Computed values

WC run on AlSb, pressure: 1 GPa finished: computed smallest direct gap = 1.603 eV; vs lab value: AlSb (zincblende, F-43m) at ambient pressure: smallest direct gap = 2.3 eV (295 K, critical point E0, electroreflectance)
HSE03 run on ScAlN2 (space group P-4m2), +2% biaxial strain in the (001) plane, other dimensions held finished: computed smallest direct gap = 3.950 eV
HSE03 run on 2H-ZnS, (0001) plane strained biaxially by +1.6% finished: computed smallest direct gap = 3.240 eV; vs lab value: unstrained ZnS (2H, P63mc): band gap = 3.91 eV (2 K, gap at Gamma)
WC run on Cu2O (space group Pn-3m, #224), (001) plane strained biaxially by -1.5% finished: computed smallest direct gap = 0.512 eV; vs lab value: unstrained Cu2O (Pn-3m): band gap = 2.17 eV (300 K, direct)
DFT (PBEsol) run on ceria (CeO2), pressure: 10 GPa finished: computed smallest direct gap = 2.192 eV; vs lab value: CeO2 (cubic fluorite, Fm-3m) at ambient pressure: smallest direct gap = 3.27 eV (powder, UV-vis absorption)
PBE+D4 run on Au2S (space group Pn-3m, #224), pressure: 2 GPa finished: computed smallest direct gap = 1.917 eV
B3LYP run on Nowotny–Juza LiZnP finished: computed smallest direct gap = 2.908 eV
GW (G0W0@PBE) run on antifluorite Be2C, (001) plane strained biaxially by -0.8% finished: computed smallest direct gap = 5.260 eV
HSE06@PBE run on rock salt BaSe (space group Fm-3m, #225), pressure: 1.5 GPa finished: computed smallest direct gap = 2.852 eV; vs lab value: BaSe (NaCl structure, Fm-3m) at ambient pressure: smallest direct gap = 3.66 eV (2 K, at X)
GW (G0W0@PBE) run on antifluorite Na2Se, (001) plane strained biaxially by +1% finished: computed smallest direct gap = 3.618 eV
mBJ run on ScPO4 (space group I41/amd, #141), in the unit cell of YPO4 finished: computed smallest direct gap = 5.081 eV
PBEsol0 run on CuCl (space group F-43m, #216), in the unit cell of CuBr finished: computed smallest direct gap = 2.165 eV; vs lab value: unstrained CuCl (F-43m): band gap = 3.4 eV
GW (G0W0@LDA) run on berndtite (SnS2) (space group P-3m1, #164) finished: computed smallest direct gap = 2.511 eV; vs lab value: smallest direct gap = 2.88 eV (optical measurement)
GFN1-xTB (tight binding) run on wurtzite GeC (space group P63mc), at 3 GPa finished: computed smallest direct gap = 3.193 eV
hybrid DFT (HSE06) run on BN (space group F-43m, #216), pressure: 6 GPa finished: computed smallest direct gap = 10.62 eV; vs lab value: BN (hexagonal (layered), P63/mmc): smallest direct gap = 6.42 eV (film, 300 K, photocurrent excitation spectroscopy)
MS2 run on CaZn3O4 (space group P-43m, #215) finished: computed smallest direct gap = 1.512 eV